monoclinic CsK2Rb2F5 [C2/m] | r2SCAN meta-GGA | wavenumber of the lowest-lying optical phonon at the Brillouin zone centre (negative if imaginary): 47.89 cm^-1 | orientationally averaged electronic relative permittivity εr,∞: 2.066 | orientationally averaged refractive index in the long-wavelength limit: 1.438
Ti2AgZnGa2 [P-6m2], at 12 GPa | r2SCAN meta-GGA | D(E) averaged from about 0.2 eV below to about 0.2 eV above EF: 0.557 states/eV per atom
orthorhombic TiIrSi2 [Pmn2_1] | DFT-LDA (remark: doubtful: it includes the strain energy of another functional's geometry) | ΔEf: -0.65 eV atom⁻¹
orthorhombic Hg3S2Te [Imm2] | r2SCAN meta-GGA (remark: without LO-TO splitting) | top zone-centre optical mode: 263 cm^-1
rhombohedral Sn4STe3 [R-3m], +2% uniaxial strain along [11-20] | N12 | wavenumber of the lowest-lying optical phonon at the Brillouin zone centre (negative if imaginary): -72.64 cm^-1
HgZn7S6Se2 [P3m1] | GGA-PBEsol (remark: doubtful) | orientationally averaged electronic relative permittivity εr,∞: 6.849 | κl,avg (300 K): 4.543 W/(m·K) | κL perpendicular to c at 300 K: 5.802 W/(m·K) | c-axis lattice thermal conductivity at 300 K: 2.026 W/(m·K) | isotropic average of the lattice thermal conductivity tensor at 300 K in the absence of isotopic disorder: 4.739 W/(m·K) | orientationally averaged refractive index in the long-wavelength limit: 2.617
monoclinic Sn4SSeTe2 [Pm] | r2SCAN meta-GGA | hole effective mass (harmonic mean over directions): 0.301 m_e
Heusler TiCo2Al | GGA-PBEsol | wavenumber of the lowest-lying optical phonon at the Brillouin zone centre (negative if imaginary): 226.3 cm^-1
HgSe [Pnma], -1.5% biaxial strain in the (100) plane | r2SCAN+D3(BJ) | wavenumber of the lowest-lying optical phonon at the Brillouin zone centre (negative if imaginary): 16.48 cm^-1
tetragonal AlBAs2 [P-4m2], -0.5% biaxial strain in the (001) plane | mBJ+SOC | theoretical minimum direct band gap: 1.252 eV
tetragonal Ca2WSeO8 [I-4] | GGA-PBEsol | average electron effective mass: 1.11 m_e
orthorhombic Ba3MgO4 [Pmmm] | MACE-MPA-0 (machine-learned potential) | volume per atom: 19.2 Å³/atom
tetragonal Mg2ScAg [P4/mmm] | r2SCAN meta-GGA | theoretical Eg: 0.00 eV
orthorhombic Y4AsBiSb2 [Cmmm], -3.6% biaxial strain in the (001) plane | HSE06 hybrid DFT (remark: without LO-TO splitting) | top zone-centre optical mode: 219 cm^-1
monoclinic In3Ga2P2As3 [C2] | r2SCAN meta-GGA | ΔEf: -0.41 eV atom⁻¹
InGa2Al3Sb6 [P3m1], -2% biaxial strain in the (11-20) plane | r2SCAN meta-GGA (remark: without LO-TO splitting) | top zone-centre optical mode: 340 cm^-1
tetragonal Pt8Cu [I4/mmm] | GGA-PBEsol | C33: 355.2 GPa | C44: 106.8 GPa | Poisson's ratio (Voigt–Reuss–Hill average): 0.359 | aggregate compressional wave velocity VP: 4.371 km s⁻¹ | transverse sound velocity vt of the polycrystalline aggregate: 2.048 km s⁻¹ | ΘD (elastic): 280.4 K
Mo2Pb3Sb [Fmm2] | GGA-PBEsol | ΔEf: 0.27 eV atom⁻¹
orthorhombic iron orthotantalate (FeTaO4) [F222] | HISS | volume per atom: 12.2 Å³/atom
trigonal LaZrNi2Ge2 [P-3m1] | HSE06 hybrid DFT | ΔEf: -0.86 eV atom⁻¹
monoclinic Sb2Ti4O11 [C2/m] | r2SCAN meta-GGA | ΔEf: -2.71 eV atom⁻¹
tetragonal LuRuZn2 [I4/mmm] | r2SCAN meta-GGA | ΔEf: -0.36 eV atom⁻¹
orthorhombic Mg3ZnO4 [Cmmm], -2% biaxial strain in the (001) plane | G0W0+BSE | refractive index at 589 nm including excitonic effects: 1.826
monoclinic Cd3HgZn2Te6 [Cm], +1% biaxial strain in the (100) plane | HSE06 hybrid DFT (remark: without LO-TO splitting) | top zone-centre optical mode: 173 cm^-1
monoclinic BiAsSeTe2 [P2/m] | r2SCAN+D3(BJ) (remark: doubtful) | hole effective mass (harmonic mean over directions): 0.259 m_e
triclinic CuAgAl2C2O2Cl8 [P1] | rVV10 | ΔEf: -1.21 eV atom⁻¹
orthorhombic V2MoO8 [Cmm2], +1% uniaxial strain along [100] | r2SCAN meta-GGA | cell parameter a: 3.678 Å | lattice parameter b: 19.09 Å | c: 4.121 Å | density: 3.741 g/cm3 | mean NN distance: 1.723 Å | shortest Mo nearest-neighbour distance: 1.694 Å [measured: V2MoO8 (Cmm2): a = 3.62, b = 19.4, c = 4.13 Å (diffraction, on the paper's own axes)]
rhombohedral Ni5Sn [R32] | r2SCAN meta-GGA | volume per atom: 11.9 Å³/atom
K2PtS2 [Cmc21] | HSE06 hybrid DFT | theoretical Eg: 2.43 eV
tetragonal Y2FeZnC [P4/mmm] | GGA-PBEsol | cell parameter a: 4.898 Å | c: 3.622 Å | density: 5.944 g/cm3 | mean NN distance: 2.313 Å | mean interatomic distance between iron and its 2 nearest neighbouring atoms: 1.811 Å
tetragonal Ga2AlBN4 [P-42m] | HSE06+BSE | refractive index at 589 nm including excitonic effects: 2.401
monoclinic TiPt2S3Se3 [Cm], -1.5% biaxial strain in the (001) plane | HSE06+D3(BJ) | theoretical Eg: 1.11 eV